When a 2D slab of NbReS<sub>4</sub> is calculated with PW91, the CBM depth below vacuum is 4.54 eV.
We ran HSE06@PBE on BaAg<sub>2</sub>S<sub>2</sub> [P-3m1] (-1.5% biaxial strain in the (10-10) plane) and found that its theoretical band gap is 1.99 eV.
When Al<sub>3</sub>GaSb<sub>2</sub>As<sub>2</sub> [Cmm2] (+3.6% biaxial strain in the (001) plane) is calculated with PET-OMAD-S (machine-learned potential), the cell volume per atom is 26.7 Å^3/atom.
We ran DFT-PBE on TaWCO [P3m1] and found that its lattice constant a is 3.031 Å, its cell length c is 6.476 Å, its mass density is 12.66 g cm⁻³ and its mean NN distance is 2.049 Å.
When HfNb<sub>2</sub>TaC<sub>4</sub> [R3m] is calculated with DFT (r2SCAN), the cell volume per atom is 11.5 Å^3/atom.
We ran DFT-PBEsol on In2GaBi3 [C222] and found that its lattice constant a is 6.846 Å, its cell parameter along the b axis is 20.58 Å, its cell length c is 4.771 Å, its mass density is 9.154 g cm⁻³, its mean NN distance is 3.048 Å and its shortest In–neighbor distance in the first coordination shell is 3.054 Å.
We ran PET-OMAD-S (machine-learned potential) on Ba2CaB2O6 [C2/m] (-1% biaxial strain in the (001) plane) and found that its elastic strain energy is 1.737 meV atom⁻¹ and its mean in-plane stress σ<sub>∥</sub> (positive = tensile) is -2.065 GPa.
When Sr<sub>2</sub>BiNbO<sub>6</sub> [P4/mmm] is calculated with DFT-PBEsol, the heat of formation is -2.36 eV per atom.
When C<sub>2</sub>Si<sub>3</sub> [Imm2] is calculated with DFT (r2SCAN), the theoretical band gap is 0.00 eV.
In the lab, MnF2 (P42/mnm) shows a volume of 13.10 Å³/atom (diffraction). We ran MACE-MPA-0 (machine-learned potential) on rutile MnF2 [P42/mnm] (remark: not the ground state) and found that its cell volume per atom is 13.9 Å^3/atom.
When LaV<sub>6</sub>Sn<sub>5</sub> [R-3m] is calculated with DFT-PBE, the maximum site-projected spin moment is 0.000 μB.
When LaO8ScTa2 [#8] (+1.5% axial strain in the [001] direction) is calculated with DFT-PBEsol, the lattice constant a is 14.90 Å, the cell parameter along the b axis is 3.887 Å, the cell length c is 5.570 Å, the mass density is 6.957 g cm⁻³, the mean NN distance is 1.982 Å and the shortest Ta–neighbor distance in the first coordination shell is 1.836 Å.
We ran DFT (r2SCAN) on PbSi<sub>7</sub> [Pm] and found that its bulk modulus B is 82 GPa.
When As<sub>4</sub>P<sub>3</sub>Cl<sub>3</sub> [Pc] (+0.75% biaxial strain in the (001) plane) is calculated with PBE+D3, the average electron effective mass is 0.51 m_e.
In the lab, HfN (Fm-3m) shows a volume of 11.53 Å³/atom (diffraction). When hafnium mononitride [P6<sub>3</sub>/mmc] is calculated with DFT-PBE, the cell volume per atom is 11.6 Å^3/atom.
We ran DFT-PBE on Ba<sub>2</sub>Sn<sub>3</sub> [Immm] and found that its softest optical mode frequency at q = 0 (negative if unstable) is 37.95 cm⁻¹.
We ran DFT-PBE on soda ash [C2/m] (+3.6% biaxial strain in the (100) plane, other dimensions held) and found that its mean NN distance is 1.707 Å, its shortest Na–neighbor distance in the first coordination shell is 2.421 Å and its longest Na–X distance (X = first-shell neighbor) is 2.818 Å.
When HfZr<sub>2</sub>SiO<sub>8</sub> [Amm2] (on the lattice of HfZr2GeO8) is calculated with hybrid DFT (HSE06), the theoretical E<sub>g</sub>^dir is 5.150 eV.
When CsKBr2 [P-3m1] (+1.5% biaxial strain in the (0001) plane) is calculated with DFT-PBEsol, the elastic strain energy is 1.125 meV atom⁻¹ and the mean in-plane stress σ<sub>∥</sub> (positive = tensile) is 0.321 GPa.
When Ga<sub>2</sub>AlAs<sub>2</sub>Sb [P3m1] (+1% uniaxial strain along [11-20]) is calculated with DFT (r2SCAN), the softest optical mode frequency at q = 0 (negative if unstable) is 50.22 cm⁻¹.
Experimentally, NbN (Fm-3m) has a volume of 10.47 Å³/atom (diffraction). When cubic niobium mononitride is calculated with PET-OMat-S (machine-learned potential), the cell volume per atom is 11.1 Å^3/atom.
We ran DFT-PBEsol on TiHf<sub>2</sub>NbC<sub>4</sub> [C2/m] (-0.8% biaxial strain in the (100) plane) and found that its cell volume per atom is 11.2 Å^3/atom.
We ran PET-MAD-S 1.6 (machine-learned potential) on CuCoOSe [R3m] and found that its Voigt–Reuss–Hill shear modulus is 37.73 GPa, its polycrystalline Young's modulus (Hill) is 102.6 GPa, its C11 is 165.6 GPa, its C12 is 66.20 GPa, its C13 is 84.99 GPa and its C33 is 370.5 GPa.
When Ta<sub>6</sub>GeSi [Pm-3] is calculated with MACE-MPA-0 (machine-learned potential), the v<sub>L</sub> (polycrystal) is 5.020 km/s, the transverse sound velocity v<sub>t</sub> of the polycrystalline aggregate is 2.615 km/s and the Debye temperature from elastic constants is 342.7 K.